First-principles data

DFT (PBEsol) run on TaNb3Se6 [#6], (001) biaxial strain, ε∥ = +2%, ε⊥ = 0 finished: average nearest-neighbor distance = 2.575 Å, shortest Nb–neighbor distance in the first coordination shell = 2.517 Å, distance from niobium to the furthest atom in its first coordination sphere = 2.980 Å
DFT (PBEsol) run on SnMo3SeTe7 [#156] finished: N(E) within ~0.4 eV of EF = 0.262 states/eV per atom
SevenNet-l3i5 (machine-learned potential) run on ScCu3In2O6 [C2/m], +1.5% uniaxial strain along [010], other dimensions held finished: elastic strain energy = 1.490 meV atom⁻¹, uniaxial normal stress (compression negative) = 2.269 GPa
SevenNet-l3i5 (machine-learned potential) run on Fe2Co2N [#123], under 2.5 GPa pressure finished: atomic volume = 9.9 Å3/atom
DFT (r2SCAN) run on LaYSc2O6 [P-3m1] finished: electron effective mass = 0.95 m_0
revPBE run on VWO5 [#107] finished: N(E) within ~0.2 eV of EF = 0.321 states/eV per atom
PET-MAD-S 1.6+D3(BJ) (machine-learned potential) run on Sn3S5Se [P3m1], at 1.5 GPa finished: atomic volume = 22.4 Å3/atom
GW (G0W0@PBE) run on LiInO2 [#156], keeping the LiGaO2 lattice finished: computed energy gap = 1.60 eV; vs lab value: unstrained LiInO2 (tetragonal, I41/amd): band gap 4.0 eV (powder, UV-vis diffuse reflectance)
DFT (PBEsol) run on PtPdGeSi [#31], uniaxially strained by +2% along [001], zero transverse strain finished: average nearest-neighbor distance = 2.454 Å, shortest Pd–neighbor distance in the first coordination shell = 2.485 Å, distance from palladium to the furthest atom in its first coordination sphere = 3.070 Å
DFT (PBEsol) run on 4H-Ge [P63/mmc], +2.25% biaxial strain in the (10-10) plane (remark: without LO-TO splitting) finished: top zone-centre optical mode = 282 1/cm; vs lab value: unstrained Ge (diamond, Fd-3m): highest zone-centre phonon 300.7 cm⁻¹ (single crystal, 298 K, Raman scattering)
DFT (LDA) run on Ag3AsS3 [#15], uniaxial strain ε = -3% along [001] finished: hole effective mass (harmonic mean over directions) = 0.839 m_0
DFT (PBE) run on Co [Fm-3m] (remark: doubtful) finished: bulk elastic modulus = 205 GPa; vs lab value: bulk modulus 182 GPa (300 K)